First-principles data

At the r2SCAN level, Hf3CTe [Cmcm] shows an average volume per atom of 18.1 Å^3/atom.

At the r2SCAN+rVV10 level, NbCrCoNiO6 [#33] shows a formation energy per atom of -2.12 eV/atom.

At the HSE06 level, BeAg2SiSe2S2 [#7] shows a calculated bandgap energy of 3.01 eV.

At the r2SCAN level, M-TaYO4 [#15] shows a shear modulus μ of 77 GPa and an E-modulus of 200 GPa. When TaYO4 (P2/c) is measured, the Young's modulus is 182 GPa (film, nanoindentation).

At the r2SCAN level, MgTaN2 [R-3m] shows a calculated density of 9.36 g/cc, an energy relative to competing phases of 95 meV/atom, a cohesive energy of the solid of 6.07 eV/atom and a DOS at the Fermi level of 0.25 per eV per atom.

According to r2SCAN, SrKSiTe3 [#64] has a calculated bandgap energy of 2.25 eV.

According to r2SCAN, the (01-12) surface of ScAuO2 [#166] has a surface energy of 0.82 J/m2.

According to r2SCAN, Zn4GeTe5 [#156] has an electronic contribution to the dielectric constant from r2SCAN of 11.17.

According to r2SCAN, IrFe [#221] has a shear modulus μ of 97 GPa and an E-modulus of 259 GPa.

At the r2SCAN level, GaInO3 [#62] shows a bulk modulus B0 of 204 GPa.

At the r2SCAN level, SrPdSi [P213] shows a magnetic moment per atom of 0.00 μB per atom.

According to r2SCAN+rVV10, In6AgRh5 [#47] has a magnetic moment per atom of 0.00 μB per atom.

At the r2SCAN+rVV10 level, Sr7PbO8 [Fm-3m] shows a shear modulus μ of 58 GPa and an E-modulus of 146 GPa.

According to r2SCAN, Ca3SbN [#194] (no spin) has a formation energy per atom of -1.28 eV/atom.

According to r2SCAN, RuLiO3 [#12] has a calculated density of 4.70 g/cc, an energy relative to competing phases of 21 meV/atom and a cohesive energy of the solid of 4.74 eV/atom.

At the r2SCAN level, Pt2Ta5 [#139] shows a magnetic moment per atom of 0.00 μB per atom.

At the r2SCAN+rVV10 level, Cs2Hg [P-3m1] shows a calculated density of 3.70 g/cc, a cohesive energy of the solid of 0.86 eV/atom and a DOS at the Fermi level of 0.538 per eV per atom.

At the r2SCAN+rVV10 level, the (010) surface of Mg3Te2Se [#9] shows a surface energy of 0.51 J/m2.

According to HSE06, as a correction to r2SCAN+rVV10, the (01-120) surface of In4CdP4S [#160] has an ionization energy of the lowest-energy surface (HSE06) of 5.49 eV and a HSE06 electron affinity of 4.06 eV.

At the HSE06 level, Ac2NaSbO6 [#14] shows a calculated Eg^dir of 5.60 eV and a calculated electronic band gap Eg with SOC included of 5.29 eV.

At the PBEsol level, the (11-22) surface of C14 HfAl2 [P63/mmc] shows a work function φ of 4.15 eV.

According to r2SCAN, Re3TaN6 [#193] (face: (0 0 1), rich: N) has a surface formation energy of the most stable termination of the (001) facet at the upper limit of the nitrogen chemical potential of 0.70 J/m2 and a Φ of the (001) surface (lowest-energy termination, N-rich limit) of 7.36 eV.

At the r2SCAN level, Cu4VZr [#216] shows a calculated density of 7.86 g/cc, an energy relative to competing phases of 44 meV/atom, a cohesive energy of the solid of 4.42 eV/atom and a DOS at the Fermi level of 0.48 per eV per atom.

At the r2SCAN level, distorted inverse spinel VCuLiO4 shows a site magnetic moment (max.) of 0.67 μ_B, a μ_0M_s of 0.00 T and an energy change from FM to the most stable non-FM ordering of -4 meV per magnetic atom. Measurements on it find an ordered moment of 0.31 μB (orthorhombically distorted inverse spinel, single crystal, for Cu, elastic neutron diffraction) and a saturation moment per atom of 0.1643 μB (single crystal, in a saturating field, along c, 1.3 K, pulsed-field magnetisation).